DFT results

Task: estimate the r2SCAN+D3(BJ) result for C8H20Cu2I2N4S4 in P-1, No. 2.
Answer: average volume per atom 12.1 A^3/atom
In the lab, it shows a volume of 12.75 Å³/atom (296 K, diffraction).

Q: What does SevenNet-0 (machine-learned potential) give for Cs2USe4 in I4/mmm, No. 139?
A: The shear modulus (VRH average) is 6.12 GPa, the Hill-averaged Young's modulus is 16.86 GPa, the C11 is 60.75 GPa, the C12 is 10.37 GPa, the C13 is 10.63 GPa and the C33 is 31.35 GPa.

Task: estimate the HSE06+BSE result for BaZnO2 in P4/nmm, No. 129.
Answer: median energy of optical excitations 7.762 eV

Task: estimate the r²SCAN result for Pd2Co3Pt2Ni in I-4m2, No. 119 ((100) in-plane biaxial strain of +1.5%).
Answer: unit cell dimension c 14.80 Å, theoretical density 13.09 g/cm^3, average nearest-neighbour interatomic distance 2.616 Å, minimum first-shell coordination distance d_min of Ni 2.615 Å, maximum first-shell bond length around nickel 2.684 Å and strain component in the direction normal to (100) -2.411 %

Q: What does PET-OMAD-S (machine-learned potential) give for GaAlAsSb in P3m1, No. 156?
A: The C44 is 24.99 GPa, the Poisson's ratio (Hill) is 0.275, the calculated Vickers hardness (empirical relation) is 4.347 GPa, the longitudinal wave velocity of the polycrystalline aggregate is 4.439 km/s, the shear sound speed (polycrystalline) is 2.474 km/s and the Debye temperature from elastic constants is 277.2 K.

Q: What does rev-vdW-DF2 give for SnBr2 in P-3m1?
A: The computed Eg (direct) is 1.903 eV.
As measured, SnBr2 (Pnma) has a band gap of 3.4 eV (powder, 300 K, diffuse reflectance).

Task: estimate the PBEsol result for Zr2MnHg in P4/mmm, No. 123 (external pressure of 7.5 GPa).
Answer: average volume per atom 17.5 A^3/atom

Q: What does LDA give for Y4NO3 in Pm-3m, No. 221?
A: The D(E) averaged from about 0.2 eV below to about 0.2 eV above EF is 0.286 states/eV per atom.

Task: estimate the PBE0 result for BaSrCl4 in P4/mmm (+0.8% biaxial strain in the (110) plane).
Answer: computed Eg (direct) 7.152 eV

Q: What does PBEsol give for CsNaTlBi in R3m?
A: The computed Eg (direct) is 0.706 eV.

Task: estimate the SCAN result for Pt2CoRu5Al8 in I4/mmm, No. 139 ((100) in-plane biaxial strain of +2%).
Answer: D(E) averaged from about 0.4 eV below to about 0.4 eV above EF 0.449 states/eV per atom

Q: What does PBEsol+DMFT give for CrIn12 in Im-3, No. 204 (remark: not the ground state)?
A: The computed E_gap is 0.00 eV.